Simulation summary

## monoclinic BiBaO3 [C2/m], +2.4% biaxial strain in the (010) plane
GGA-PBE results
remark: doubtful: the gap is so narrow that the bands may be crossed or inverted
calculated smallest direct gap: 0.909 eV

## VTa3N4O4 [Cm]
GGA-PBEsol results
calculated smallest direct gap: 1.492 eV

## Pb3ZrHf2O9 (lead zirconium hafnium oxide) [P4/mmm]
HSE03 results
calculated smallest direct gap: 3.304 eV

## ScAlN2 (scandium aluminum nitride) [P4/mmm]
HSE results
calculated smallest direct gap: 1.832 eV

## Pb3HgS4 (lead mercury sulfide) [R-3m]
HSEsol results
calculated smallest direct gap: 0.943 eV

## BaSrTi2O6 [P4/mmm]
vdW-DF results
calculated smallest direct gap: 2.124 eV
expt.: BaSrTi2O6 (alloy, Pm-3m): smallest direct gap 3.96 eV (film, optical transmittance)

## Ga2TeSe, isolated sheet, +4.5% uniaxial strain along a shortest lattice vector
DFT-LDA results
calculated smallest direct gap: 1.126 eV

## wurtzite LiF, -1% biaxial strain in the (0001) plane
r²SCAN results
calculated smallest direct gap: 8.632 eV
expt.: unstrained LiF (Fm-3m): band gap 13.7 eV (single crystal, optical absorption)

## Li5TaO5 (lithium tantalum oxide) [C2/m], +0.75% uniaxial strain along [100]
rVV10 results
calculated smallest direct gap: 3.785 eV

## B3Sb2As [Imm2], +1.5% biaxial strain in the (001) plane, other dimensions held
GGA-PBEsol results
calculated smallest direct gap: 1.155 eV

## AlScSi2O7 [C2], +1.5% biaxial strain in the (100) plane, other dimensions held
GLLB-SC results
calculated smallest direct gap: 8.034 eV

## TiLaNO2 [I212121]
HSE results
calculated smallest direct gap: 2.296 eV

## Ba2ZrSnO6 [Fm-3m]
GGA-PBE results
calculated smallest direct gap: 3.812 eV
expt.: BaZr0.5Sn0.5O3 (alloy, Pm-3m): band gap 4.2 eV (UV-vis diffuse reflectance at room temperature)

## Ti2Se3S3, isolated sheet
r2SCANh results
remark: doubtful: the step to a band edge, which was taken from another method's bands, may not hold here
calculated smallest direct gap: 0.959 eV

## β-Si3N4, started as P63/m
HSEsol results
calculated smallest direct gap: 5.892 eV
expt.: Si3N4 (γ, spinel, Fd-3m): band gap 5.05 eV (direct)

## PbAl2HfO6 [Imm2]
GGA-PBE results
calculated smallest direct gap: 3.393 eV

## AlIn3As4 (aluminum indium arsenide) [P-43m]
DFT-LDA results
calculated smallest direct gap: 0.241 eV

## beta-quartz SiO2
PW91+SOC results
calculated smallest direct gap: 5.902 eV
expt.: SiO2 (P42/mnm): optical gap 8.75 eV (single crystal, 290 K, optical absorption threshold)

## Hf2SnPtS8 [P2/m], -2.4% uniaxial strain along [100], other dimensions held
r2SCAN+rVV10 results
calculated smallest direct gap: 0.959 eV

## BiTeCl [P63mc], +1.5% biaxial strain in the (0001) plane
HSE06@PBE results
calculated smallest direct gap: 1.576 eV
expt.: unstrained BiTeCl (polar hexagonal layered, P63mc): band gap 0.7 eV (optical spectroscopy)

## BaCaF4 (barium calcium fluoride) [R-3m], -1% biaxial strain in the (0001) plane
GGA-PBE results
calculated smallest direct gap: 6.571 eV

## Pb4As2S5Te2 [R-3m], on the lattice of Pb4Sb2S5Te2
SCAN results
calculated smallest direct gap: 0.486 eV

## CsGeI3 [Pm-3m], on the lattice of CsSnI3
GGA-PBE results
calculated smallest direct gap: 0.875 eV
expt.: unstrained CsGeI3 (R3m): band gap 1.6 eV

## HfF2I2 [Cmmm], at 1 GPa
vdW-DF-C09 results
calculated smallest direct gap: 1.391 eV